First-principles data

Hg4SSeTe2 [R3m]; PET-OMAD-S (machine-learned potential); shear modulus (Hill average): 12.21 GPa; Young's modulus (Hill average): 33.58 GPa; elastic constant C11: 64.95 GPa; elastic constant C12: 34.48 GPa; elastic constant C13: 32.18 GPa; elastic constant C33: 75.68 GPa
rhombohedral ordered In₀.₅Al₀.₅P₀.₅As₀.₅ [#160], in the InGaPAs lattice; PBEsol; lowest optical phonon at the zone centre (negative if imaginary): 66.25 cm⁻¹
Cu2CdSnO4 [P-3m1], -0.75% biaxial strain in the (0001) plane; PBEsol; volume: 14.3 Å³/atom
cubic Ca₆O₂PbSn [#225]; SevenNet-0 (machine-learned potential); longitudinal speed of sound in a polycrystal: 4.472 km/s; transverse speed of sound in a polycrystal: 2.545 km/s; elastic Debye temperature: 296.3 K
tetragonal In₄N₅Y [#87]; PBEsol; electron effective mass: 0.11 m_e
orthorhombic PtSiTi [#62], in the TiNiSi lattice; PBE; density of states within about 0.4 eV of the Fermi level: 0.341 states/eV per atom
Zn4SeTe3 [Pmm2]; LDA; formation energy: -0.48 eV/atom
Ni2GaSb [Pmn21], +2.4% uniaxial strain along [001]; PBEsol; longest distance from Ni to its first shell of neighbours: 2.953 Å; mean transverse strain: -0.725 %
tetragonal ordered Mg₀.₅Zn₀.₅Se [#123], +4.5% [110]/[001] shear strain; PBEsol (remark: doubtful); density of states within about 0.2 eV of the Fermi level: 0.107 states/eV per atom
monoclinic AuCl₄Ga [#12], at 2 GPa; PBE+D3(BJ); volume: 22.2 Å³/atom
AgTlTe [Pnma], +0.8% biaxial strain in the (001) plane; PBE; lattice constant a: 8.833 Å; lattice constant b: 4.973 Å; lattice constant c: 7.970 Å; density: 8.345 g/cm³; mean distance to the nearest neighbour: 3.019 Å; shortest distance from Ag to its first shell of neighbours: 2.837 Å [experiment: AgTlTe (Pnma): a = 8.754, b = 4.854, c = 7.75 Å (diffraction, on the paper's own axes)]
rhombohedral AsErLaP [#160], +1% axial strain in the [0001] direction; SevenNet-0 (machine-learned potential); energy relative to the unstrained cell: 0.588 meV/atom; uniaxial stress, positive in tension: 0.737 GPa
GaScO3 [Cm]; PBE; mean distance from the Sc site to its first shell of neighbours: 2.061 Å
cubic AgBa₂Sb [#225], biaxially strained by +3% in the (001) plane; PBEsol (remark: doubtful); energy relative to the unstrained cell: 12.59 meV/atom
monoclinic MoNbSe₂Te₂ [#10]; SevenNet-l3i5 (machine-learned potential); formation energy: -0.47 eV/atom
Sr2ZrNbO6 [I4/m], +1.2% biaxial strain in the (100) plane; LDA; volume: 13.2 Å³/atom
cubic CaGa₆ [#221]; r²SCAN; density of states within about 0.2 eV of the Fermi level: 0.143 states/eV per atom
hexagonal CuFe [#187]; PBEsol; density of states within about 0.2 eV of the Fermi level: 0.800 states/eV per atom; mean Fermi velocity: 3.793 10⁵ m/s; spin polarisation near the Fermi level: -32.73 %; largest spin moment on one atom: 2.265 μB [experiment: Fe0.5Cu0.5 (alloy, Fm-3m): ordered moment 2.35 μB (for Fe, low-temperature saturation magnetization)]
tetragonal SiTiY [#129]; PBEsol; volume: 20.0 Å³/atom
rhombohedral ordered AlP₀.₅Sb₀.₅ [#160], at 2 GPa; HSE06; theoretical smallest direct gap: 1.131 eV
trigonal Ag₂CuSn [#156]; SCAN; volume: 17.8 Å³/atom
orthorhombic MgO₅Zr₂ [#63], at 5 GPa; PBEsol; lattice constant a: 3.930 Å; lattice constant b: 10.26 Å; lattice constant c: 10.29 Å; density: 4.591 g/cm³; mean distance to the nearest neighbour: 2.008 Å; mean distance from the Zr site to its 6 nearest neighbours: 2.087 Å
sylvanite (AgAuTe₄); PBE; volume: 29.3 Å³/atom [experiment: volume 27.81 Å³/atom (diffraction)]
monoclinic GeNiPtSi [#11]; PBEsol; density of states within about 0.2 eV of the Fermi level: 0.366 states/eV per atom
wurtzite zinc monoselenide, biaxially strained by +0.75% in the (0001) plane; PBE; volume: 24.5 Å³/atom [experiment: unstrained ZnSe (P63mc): volume 22.39 Å³/atom (diffraction)]
trigonal C₂SiW [#156], biaxially strained by +0.75% in the (0001) plane; PBEsol; lattice constant a: 3.112 Å; lattice constant c: 22.08 Å; density: 8.463 g/cm³; mean distance to the nearest neighbour: 1.935 Å; shortest distance from W to its first shell of neighbours: 1.967 Å; longest distance from W to its first shell of neighbours: 2.109 Å
B32 sodium thallide; PET-OMat-S (machine-learned potential); formation energy: -0.12 eV/atom [experiment: formation enthalpy -37.65 kJ/mol (quoted from Kubaschewski)]
cubic dimagnesium germanide; r²SCAN; Poisson's ratio (Hill average): 0.157; longitudinal speed of sound in a polycrystal: 6.249 km/s; transverse speed of sound in a polycrystal: 3.986 km/s; elastic Debye temperature: 469.1 K [experiment: Debye temperature 492 K (single crystal, from elastic constants)]
rhombohedral ordered In₀.₄Al₀.₆P₀.₈As₀.₂ [#160], in the Ga₂Al₃P₄As lattice; PBEsol; lowest optical phonon at the zone centre (negative if imaginary): 35.17 cm⁻¹; mean electronic relative permittivity: 9.191; long-wavelength refractive index (mean over directions): 3.032; birefringence (extraordinary less ordinary index): 0.043
rhombohedral C₃Nb₃Ta [#160], biaxially strained by +1% in the (0001) plane; PBEsol; density of states within about 0.2 eV of the Fermi level: 0.376 states/eV per atom
monoclinic O₈Si₃Zr [#10]; PBE; bulk modulus: 247 GPa
orthorhombic CsF₆MnTl [#74]; PBE+U; largest spin moment on one atom: 4.620 μB